Calculated properties

| Formula | Space group | System | Functional | Remark | Result | measured |
|---|---|---|---|---|---|---|
| CoAuCu2In8 | I4/mmm | - | AM05 | - | calculated E_g 0.00 eV | - |
| Sr4Zr3O10 | I4/mmm | +1% uniaxial strain along [100] | SCAN | - | directionally averaged hole effective mass (harmonic mean) 1.403 m_e | - |
| As1 Mo3 | #223 | - | SOGGA | doubtful | density of states N(E) averaged over approximately E_F ± 0.2 eV 0.549 states/eV per atom | - |
| TaCo2Al | Fm-3m | -1% biaxial strain in the (001) plane | PBEsol | - | density of states N(E) averaged over approximately E_F ± 0.2 eV 0.462 states/eV per atom; average band velocity magnitude at E_F 2.795 10⁵ m/s; spin polarization near the Fermi level 12.99 %; highest spin magnetic moment among all atomic sites 0.955 μ_B; E_strain 2.831 meV atom⁻¹; mean in-plane stress σ_∥ (positive = tensile) -3.046 GPa | unstrained TaCo2Al (Fm-3m): ordered moment 0.75 μB (for Co) |
| Al1 In1 Se6 Zn3 | #146 | +3% equibiaxial strain in (0001) | PBEsol | - | cell volume per atom 25.3 Å³/atom | - |
| C12H18Cd2Cl4N6Te2 | #2 | - | HSE06+D3(BJ) | without LO-TO splitting | highest-frequency Γ mode without LO–TO splitting 3502 cm-1 | - |
| B1 Pt6 Sc2 | #225 | - | HSE06 | doubtful: the average over energy may be far from the value at the Fermi level itself, and can even change the other way | density of states N(E) averaged over approximately E_F ± 0.2 eV 0.602 states/eV per atom | - |
| I1 Pb1 Sb1 Se2 | #12 | at 6 GPa | PBEsol | - | cell volume per atom 27.6 Å³/atom | - |
| Ba1 Ni1 O2 | #152 | spin-parallel state | r2SCAN | - | highest spin magnetic moment among all atomic sites 1.459 μ_B | - |
| TaNiGa2 | P4/mmm | - | HSE06 | - | cell volume per atom 14.3 Å³/atom | - |
| C2H6Hg | #14 | under +1.12% shear between [001] and [010] | r²SCAN+D3(BJ) | - | E_strain 0.023 meV atom⁻¹; shear stress τ 0.073 GPa | - |
| Eu2 O2 S1 | #164 | - | HSE06 | - | magnetic moment 2.40 Bohr magnetons per atom | - |
| Ag1 F6 Pt1 | #12 | - | r2SCAN | - | ρ_calc 5.887 g/cm³; average nearest-neighbor distance 1.965 angstrom; lattice constant a 8.893 angstrom; lattice parameter b 5.677 angstrom; c-axis length 5.087 angstrom; lattice parameter β (conventional cell) 113.7 degrees | - |
| LiVNO | Pmmn | - | r²SCAN-L | - | density of states N(E) averaged over approximately E_F ± 0.2 eV 0.363 states/eV per atom | - |
| KInP2S7 | C2 | - | r²SCAN+D3(BJ) | - | cell volume per atom 24.6 Å³/atom | volume 24.74 Å³/atom (diffraction) |
| Mg2 Mo1 O5 | #63 | at 10 GPa | GLLB-SC | - | directionally averaged hole effective mass (harmonic mean) 1.987 m_e | - |